Formula  Space group  System  expt.  Functional  Result
D019 Fe₃Ga  P6₃/mmc, no. 194  -1% uniaxial strain along [0001]  -  DFT-PBEsol  mean transverse strain 0.217 %
C₅H₇F₂N₅  Pnma, no. 62  -  -  sX-LDA  computed smallest direct gap 4.152 eV; hole mass (harmonic mean over directions) 3.239 m_e
CsCl-type GaRu  -  -  -  HSEsol  density of states within about 0.2 eV of the Fermi level 0.549 states/eV per atom; mean Fermi velocity 7.989 10⁵ m/s
HfZrSi2O8  Pm  on the lattice of HfZrTi2O8  -  DFT-r2SCAN  computed band gap 3.97 eV
ScTaPt4Ga2  P-6m2  at 3 GPa  -  DFT-r2SCAN  volume 16.4 Å³ per atom
ordered CuAlSe₁.₅Te₀.₅  Pm, no. 6  -  -  r2SCAN+D3(BJ)  computed smallest direct gap 0.247 eV
AgNi₂Sc₃  P4/mmm, no. 123  -1.2% biaxial strain in the (100) plane  -  DFT-r2SCAN  density of states within about 0.2 eV of the Fermi level 0.670 states/eV per atom; energy relative to the unstrained cell 2.198 meV/atom; mean in-plane stress, positive in tension -1.673 GPa
MnPd₈  I4/mmm, no. 139  -1.5% biaxial strain in the (110) plane, other dimensions held  -  HSE12  density of states within about 0.2 eV of the Fermi level 0.361 states/eV per atom; spin polarisation near the Fermi level -57.02 %; largest spin moment on one atom 4.442 μB
Co₃GeY₃  Cmcm, no. 63  -  -  DFT-PBEsol  bulk modulus 103 GPa
TiCrAs2  Pmc21  -  -  DFT-HSE06  density of states within about 0.2 eV of the Fermi level 0.309 states/eV per atom; spin polarisation near the Fermi level 12.27 %; largest spin moment on one atom 3.260 μB
Chevrel-phase Mo₃S₄  -  at 9 GPa  Mo3S4 (R-3) at ambient pressure: volume = 18.99 Å³/atom (diffraction)  SOGGA  volume 16.8 Å³ per atom
Te₄Zr₅  I4/m, no. 87  -1.5% biaxial strain in the (001) plane  -  CHGNet 0.3.0 (machine-learned potential)  energy relative to the unstrained cell 2.332 meV/atom; mean in-plane stress, positive in tension -0.979 GPa